Within r2SCAN0, beta-AgI in P63mc (on the r2SCAN+rVV10 structure) is found to have a computed minimum vertical gap between the valence and conduction bands of 3.48 eV. When it is measured, the band gap is 2.8 eV (wurtzite, 300 K).
Within rVV10, strontium nitrate (Sr(NO3)2) in #205 is found to have a K0 of 38 GPa. When Sr(NO3)2 (Pa-3) is measured, the bulk modulus is 33.7 GPa (at 293 K).
L10 FePt in P4/mmm was studied in GGA-PBE, where its longitudinal sound velocity equals 4.70 km/s, its transverse sound speed cT equals 2.51 km/s and its TD equals 343 K. Experimentally, FePt (L1_0, P4/mmm) has a Debye temperature of 340 K (correlated Debye model).
alpha-Sm in R-3m was studied in HSE06+D3 (remark: perhaps far from converged in the k-mesh), where its TD equals 188 K. As measured, it has a Debye temperature of 169 K (calorimetric).
Within PBE0, monazite-type samarium phosphate is found to have an electronic contribution to the dielectric constant of 3.16.
Within OFR2, HfRh3 in Pm-3m is found to have a magnetization M of 0.00 μ_B/atom.
RbInS2 in #15 was studied in RPBE, where its E_f equals -0.93 eV/atom.
Within BLYP, zinc-blende AlAs in F-43m is found to have a computed energy gap of 1.50 eV. When it is measured, the band gap is 2.16 eV (cubic, indirect).
BaLa2In2S7 in Pbam was studied in rVV10, where its unit cell dimension a equals 11.724 Å, its unit cell dimension b equals 12.569 Å and its unit-cell parameter c equals 4.108 Å.
Within HSE, δ-titanium nitride is found to have a unit cell dimension a of 4.204 Å. Measurements on it find a = 4.242 Å (cubic).
cubic perovskite calcium zirconate (on the r2SCAN structure) was studied in RPA (remark: from hcp Zr), where its E_f equals -3.38 eV/atom. In the lab, CaZrO3 (perovskite, Pnma) shows a formation enthalpy of -3.6625 eV/atom (298.15 K).
Within GGA-PBEsol, uranium tetraboride (UB4) in #127 is found to have a site-resolved spin magnetic moment of U of 0.00 Bohr magnetons.
Within r2SCAN0, wolframite-type manganese molybdate in #13 is found to have a site-resolved spin magnetic moment of Mn of 4.19 Bohr magnetons.
Within revPBE, cubic RbBH4 in F-43m is found to have a single-crystal elastic constant C33 of 17.7 GPa, a single-crystal elastic constant C44 of 5.0 GPa and a single-crystal elastic constant C66 of 5.0 GPa.
Ca2Fe2O5 in Pnma was studied in BEEF-vdW, where its K0 equals 115 GPa.
A15 trimolybdenum silicide in #223 was studied in revPBE, where its atomic volume equals 14.9 Å³/atom. Experimentally, it has a volume of 14.58 Å³/atom (diffraction).